Within DFT (r2SCAN), WIrCu₄ (space group F4̄3m, no. 216) is found to have a Poisson's ratio (Voigt–Reuss–Hill average) of 0.315, a longitudinal sound speed in the polycrystalline material of 5.234 km/s, a transverse sound velocity vt of the polycrystalline aggregate of 2.719 km/s and a ΘD (elastic) of 392.9 K.

Ti₂MoGe₂ (space group P4/mbm, no. 127) was studied in DFT-PBEsol, where its Poisson's ratio (Voigt–Reuss–Hill average) equals 0.275, its longitudinal sound speed in the polycrystalline material equals 6.318 km/s, its transverse sound velocity vt of the polycrystalline aggregate equals 3.520 km/s and its ΘD (elastic) equals 470.6 K.

Pt₇Pb (space group Fm3̄m, no. 225) (lattice fixed to that of Pt₇Ge) was studied in DFT (r2SCAN), where its Poisson's ratio (Voigt–Reuss–Hill average) equals 0.406, its longitudinal sound speed in the polycrystalline material equals 4.328 km/s, its transverse sound velocity vt of the polycrystalline aggregate equals 1.721 km/s and its ΘD (elastic) equals 233.8 K.

Within GAM, ordered MgSe₀.₇₅S₀.₂₅ (space group P4̄3m, no. 215) is found to have a Poisson's ratio (Voigt–Reuss–Hill average) of 0.308, a longitudinal sound speed in the polycrystalline material of 4.940 km/s, a transverse sound velocity vt of the polycrystalline aggregate of 2.602 km/s and a ΘD (elastic) of 291.4 K.

Within DFT (LDA), Ti₇AlN₂ (space group Fm3̄m, no. 225) is found to have a Poisson's ratio (Voigt–Reuss–Hill average) of 0.293, a longitudinal sound speed in the polycrystalline material of 7.981 km/s, a transverse sound velocity vt of the polycrystalline aggregate of 4.315 km/s and a ΘD (elastic) of 600.8 K.

VFeCoPt (space group Pmmm, no. 47) was studied in DFT-PBEsol (remark: doubtful), where its Poisson's ratio (Voigt–Reuss–Hill average) equals 0.240, its longitudinal sound speed in the polycrystalline material equals 5.873 km/s, its transverse sound velocity vt of the polycrystalline aggregate equals 3.435 km/s and its ΘD (elastic) equals 493.9 K.

Within DFT-PBEsol, BaSiH6 (space group Fm-3m) is found to have a Poisson's ratio (Voigt–Reuss–Hill average) of 0.327.

Within DFT (r2SCAN), Hg3SnS4 (space group Pm-3m) is found to have a Poisson's ratio (Voigt–Reuss–Hill average) of 0.340, a longitudinal sound speed in the polycrystalline material of 3.666 km/s, a transverse sound velocity vt of the polycrystalline aggregate of 1.803 km/s and a ΘD (elastic) of 215.9 K.

Cs₂RbCrF₆ (space group Fm3̄m, no. 225) was studied in HSEsol, where its Poisson's ratio (Voigt–Reuss–Hill average) equals 0.318, its longitudinal sound speed in the polycrystalline material equals 3.635 km/s, its transverse sound velocity vt of the polycrystalline aggregate equals 1.880 km/s and its ΘD (elastic) equals 235.7 K.

NbPd₇ (space group Fm3̄m, no. 225) (at 3 GPa) was studied in DFT (r2SCAN), where its Poisson's ratio (Voigt–Reuss–Hill average) equals 0.337, its longitudinal sound speed in the polycrystalline material equals 5.277 km/s, its transverse sound velocity vt of the polycrystalline aggregate equals 2.619 km/s and its ΘD (elastic) equals 355.3 K.

Within DFT-PBEsol, SrPd₅ (space group F4̄3m, no. 216) is found to have a Poisson's ratio (Voigt–Reuss–Hill average) of 0.354, a longitudinal sound speed in the polycrystalline material of 4.330 km/s, a transverse sound velocity vt of the polycrystalline aggregate of 2.060 km/s and a ΘD (elastic) of 265.9 K.

Mg₂Pd₆B (space group Fm3̄m, no. 225) was studied in DFT (r2SCAN), where its Poisson's ratio (Voigt–Reuss–Hill average) equals 0.340, its longitudinal sound speed in the polycrystalline material equals 5.026 km/s, its transverse sound velocity vt of the polycrystalline aggregate equals 2.475 km/s and its ΘD (elastic) equals 338.6 K.

Within DFT-PBEsol, Y₄NO₃ (space group Pm3̄m, no. 221) is found to have a Poisson's ratio (Voigt–Reuss–Hill average) of 0.238, a longitudinal sound speed in the polycrystalline material of 7.008 km/s, a transverse sound velocity vt of the polycrystalline aggregate of 4.107 km/s and a ΘD (elastic) of 567.5 K.

Within DFT (r2SCAN), MgMo₅S₈ (space group F4̄3m, no. 216) (lattice fixed to that of MgMo₅Se₈) is found to have a Poisson's ratio (Voigt–Reuss–Hill average) of 0.233, a longitudinal sound speed in the polycrystalline material of 4.981 km/s, a transverse sound velocity vt of the polycrystalline aggregate of 2.938 km/s and a ΘD (elastic) of 348.1 K.

Within DFT-PBEsol, NbRu4Al (space group F-43m) is found to have a Poisson's ratio (Voigt–Reuss–Hill average) of 0.404, a longitudinal sound speed in the polycrystalline material of 5.779 km/s, a transverse sound velocity vt of the polycrystalline aggregate of 2.319 km/s and a ΘD (elastic) of 317.7 K.

Y₄Ir₇Pb₆ (space group Im3̄m, no. 229) (lattice fixed to that of Y₄Ir₇Ge₆) was studied in DFT (r2SCAN), where its Poisson's ratio (Voigt–Reuss–Hill average) equals 0.313, its longitudinal sound speed in the polycrystalline material equals 5.381 km/s, its transverse sound velocity vt of the polycrystalline aggregate equals 2.805 km/s and its ΘD (elastic) equals 362.1 K.

Within DFT (r2SCAN), Sr3CdO4 (space group Pm-3m) is found to have a Poisson's ratio (Voigt–Reuss–Hill average) of 0.252, a longitudinal sound speed in the polycrystalline material of 5.692 km/s, a transverse sound velocity vt of the polycrystalline aggregate of 3.279 km/s and a ΘD (elastic) of 428.0 K.

Within WC, lithium nitride (Li₃N) (space group Pm3̄m, no. 221) is found to have a Poisson's ratio (Voigt–Reuss–Hill average) of 0.252, a longitudinal sound speed in the polycrystalline material of 8.700 km/s, a transverse sound velocity vt of the polycrystalline aggregate of 5.013 km/s and a ΘD (elastic) of 672.5 K. When Li3N (alpha, hexagonal, P6/mmm) is measured, the Debye temperature is 670 K (single crystal, calorimetric, heat-pulse relaxation calorimetry).

NiV₂S₄ (space group C2/m, no. 12) was studied in DFT (r2SCAN), where its Poisson's ratio (Voigt–Reuss–Hill average) equals 0.253, its longitudinal sound speed in the polycrystalline material equals 6.381 km/s, its transverse sound velocity vt of the polycrystalline aggregate equals 3.668 km/s and its ΘD (elastic) equals 494.8 K.

rock-salt KCl (space group Fm-3m) was studied in DFT-PBEsol, where its Poisson's ratio (Voigt–Reuss–Hill average) equals 0.273, its longitudinal sound speed in the polycrystalline material equals 3.964 km/s, its transverse sound velocity vt of the polycrystalline aggregate equals 2.217 km/s and its ΘD (elastic) equals 235.2 K. Experiment gives it a Poisson's ratio of 0.29 (rocksalt), a longitudinal speed of sound of 3.926 km/s (295 K, Voigt-Reuss-Hill average of measured elastic constants), a transverse speed of sound of 2.182 km/s (rock salt, 298 K, Hill average from single-crystal elastic constants, ultrasonic pulse) and a Debye temperature of 227 K (298 K, calorimetric, room temperature fit).

Within N12, Rb3CoH6 (space group Fm-3m) is found to have a Poisson's ratio (Voigt–Reuss–Hill average) of 0.248, a longitudinal sound speed in the polycrystalline material of 3.405 km/s, a transverse sound velocity vt of the polycrystalline aggregate of 1.970 km/s and a ΘD (elastic) of 262.2 K.

FeAlGe (space group Pnma, no. 62) was studied in DFT-PBEsol, where its Poisson's ratio (Voigt–Reuss–Hill average) equals 0.272, its longitudinal sound speed in the polycrystalline material equals 6.271 km/s, its transverse sound velocity vt of the polycrystalline aggregate equals 3.511 km/s and its ΘD (elastic) equals 495.8 K.

Within r²SCAN+rVV10, CoNi₂Zn (space group P4/mmm, no. 123) (remark: doubtful: it relaxed to a cell whose proportions differ from the given one's by over 8%) is found to have a Poisson's ratio (Voigt–Reuss–Hill average) of 0.336.

Within DFT-PBEsol, InCo₄NiSe₈ (space group F4̄3m, no. 216) is found to have a Poisson's ratio (Voigt–Reuss–Hill average) of 0.379, a longitudinal sound speed in the polycrystalline material of 4.518 km/s, a transverse sound velocity vt of the polycrystalline aggregate of 1.992 km/s and a ΘD (elastic) of 255.2 K.

Within DFT-PBEsol, Hf₃NbCN₃ (space group Amm2, no. 38) (remark: doubtful: two programs disagree under PBEsol) is found to have a Poisson's ratio (Voigt–Reuss–Hill average) of 0.240 and a longitudinal sound speed in the polycrystalline material of 6.464 km/s.

Ba₂WAlO₆ (space group Fm3̄m, no. 225) was studied in DFT (r2SCAN), where its Poisson's ratio (Voigt–Reuss–Hill average) equals 0.269, its longitudinal sound speed in the polycrystalline material equals 6.396 km/s, its transverse sound velocity vt of the polycrystalline aggregate equals 3.596 km/s and its ΘD (elastic) equals 513.7 K.

AlGeS₃ (space group P3̄1m, no. 162) (lattice fixed to that of InGeS₃) was studied in r²SCAN+D3(BJ), where its Poisson's ratio (Voigt–Reuss–Hill average) equals 0.190.

Within HSE12s, Rh₇Li (space group Fm3̄m, no. 225) is found to have a Poisson's ratio (Voigt–Reuss–Hill average) of 0.256, a longitudinal sound speed in the polycrystalline material of 6.268 km/s, a transverse sound velocity vt of the polycrystalline aggregate of 3.587 km/s and a ΘD (elastic) of 503.4 K.

Ba₂WInO₆ (space group Fm3̄m, no. 225) was studied in DFT (r2SCAN), where its Poisson's ratio (Voigt–Reuss–Hill average) equals 0.302, its longitudinal sound speed in the polycrystalline material equals 5.770 km/s, its transverse sound velocity vt of the polycrystalline aggregate equals 3.075 km/s and its ΘD (elastic) equals 422.7 K.

Within DFT (r2SCAN), BaPdZn₃ (space group Pm3̄m, no. 221) is found to have a Poisson's ratio (Voigt–Reuss–Hill average) of 0.321, a longitudinal sound speed in the polycrystalline material of 3.857 km/s, a transverse sound velocity vt of the polycrystalline aggregate of 1.981 km/s and a ΘD (elastic) of 230.9 K.

Within DFT-PBEsol, titanium oxyfluoride (TiOF₂) (space group Cmmm, no. 65) (lattice fixed to that of NbOF₂) (remark: doubtful: two programs disagree under PBEsol) is found to have a Poisson's ratio (Voigt–Reuss–Hill average) of 0.185.

Within DFT-PBEsol, Rb₂TaBr₆ (space group Fm3̄m, no. 225) is found to have a Poisson's ratio (Voigt–Reuss–Hill average) of 0.273, a longitudinal sound speed in the polycrystalline material of 2.196 km/s, a transverse sound velocity vt of the polycrystalline aggregate of 1.227 km/s and a ΘD (elastic) of 128.5 K.